With DFT-HSE06, we obtain for K3NaCrCl6 (R-3m) a largest local spin magnetic moment μ_spin of 3.756 μ_B.
With DFT-r2SCAN, we obtain for VSe (P63/mmc) (remark: not the ground state) a net spin moment of 1.39 Bohr magnetons per atom.
Calculations on Cd4Hg2SeS5 (P3m1) with Stillinger-Weber (force field) yield a c44 of 30.09 GPa, a νH of 0.273, a vL (polycrystal) of 4.232 km s⁻¹, a polycrystalline shear wave velocity of 2.366 km s⁻¹ and a Debye temperature ΘD from the average sound velocity of 266.8 K.
With PET-OMAD-S (machine-learned potential), we obtain for CdHg5S3Te3 (P3m1) a Voigt–Reuss–Hill shear modulus of 13.32 GPa, an E_Hill of 36.48 GPa, a c11 of 63.76 GPa, a c12 of 39.44 GPa, a c13 of 32.89 GPa and a c33 of 79.90 GPa.
With DFT-PBE, we obtain for LiBiGe2O6 (P4/mmm) a bulk modulus B0 of 172 GPa.
With DFT-HSE06, we obtain for LiCuS (P6_3/mmc) (+1% biaxial strain in the (0001) plane) a calculated Eg^dir of 1.699 eV.
With DFT-PBE, we obtain for Hf2NiCu (Amm2) a V/N of 16.7 A^3/atom.
With AM05, we obtain for ordered InP0.8As0.2 (Cm) a me* of 0.03 m_0.
With rSCAN, we obtain for WPI (P-6m2) a DOS within ~0.2 eV of EF of 0.546 states/eV per atom.
With DFT-PBE, we obtain for TiSi2C3 (P3m1) a hole effective mass (harmonic mean over directions) of 0.905 m_0.
Calculations on ordered HfSi0.75Ge0.25 (P2/m) with DFT-PBEsol yield a DOS within ~0.2 eV of EF of 0.457 states/eV per atom.
With DFT-HSE06, we obtain for a two-dimensional (2D) nanosheet of GeSSe (-0.8% biaxial strain in its plane) (remark: doubtful: the step to a band edge, which was taken from another method's bands, may not hold here) an ionization potential (IP) of 5.82 eV.
With DFT-PBEsol, we obtain for La2Sc2Si3 (P-6m2) (on the lattice of La2Y2Si3) a DOS within ~0.2 eV of EF of 1.118 states/eV per atom.
Calculations on K2PdCl4 (P4/mmm) (-0.75% biaxial strain in the (001) plane) with DFT (LDA) yield a calculated Eg^dir of 1.397 eV. Experiment gives unstrained K2PdCl4 (P4/mmm) an optical gap of 1.83 eV (single crystal, 8 K, optical absorption).
Calculations on Zn2Hg2Se3Te (Pm) with DFT-PBEsol yield a V/N of 26.8 A^3/atom.
With PET-OMAD-S (machine-learned potential), we obtain for Ti2ZrVSi4 (Pmmm) a V/N of 14.6 A^3/atom.
Calculations on CdNaAgSnSe4 (C2) (at 2 GPa) with HSE06@PBE yield a calculated E_gap of 1.25 eV.
Calculations on LuPbAsI2 (P-6m2) with rVV10 yield a mass density of 5.410 g/cm^3, a mean NN distance of 3.067 Å, an a-axis length of 4.577 Å, a c-axis lattice parameter of 12.03 Å and a ⟨dNN⟩ (Lu site, 3-fold coordination) of 2.643 Å.
With DFT-r2SCAN, we obtain for C2Si (P3m1) a V/N of 8.9 A^3/atom.
Calculations on Pd5GaAs (P4/mmm) (-0.5% uniaxial strain along [110]) with DFT-PBEsol yield an a-axis length of 3.924 Å, a c-axis lattice parameter of 6.853 Å, a mass density of 10.65 g/cm^3, a mean NN distance of 2.554 Å, a shortest Ga–neighbor distance in the first coordination shell of 2.739 Å and a d_max from Ga to its first coordination shell of 2.783 Å. In the lab, unstrained Pd5GaAs (tetragonal, P4/mmm) shows a = 3.949, c = 6.876 Å.
Calculations on In2NAs (P3m1) (+1% biaxial strain in the (0001) plane, other dimensions held) with DFT-PBEsol yield a DOS within ~0.2 eV of EF of 0.194 states/eV per atom, an E(ε) − E(0) of 2.109 meV per atom and an average in-plane stress (tensile positive) of 1.592 GPa.
Calculations on Na2CsScF6 (I4/m) with DFT-PBEsol yield a V/N of 18.3 A^3/atom.
With GLLB-SC, we obtain for Mg3Cd4HgS8 (Pm) a calculated E_gap of 2.79 eV.
Calculations on InGaAl2N4 (P-6m2) (at 4 GPa) with PBE+D3(BJ)-ATM yield a calculated E_gap of 1.45 eV.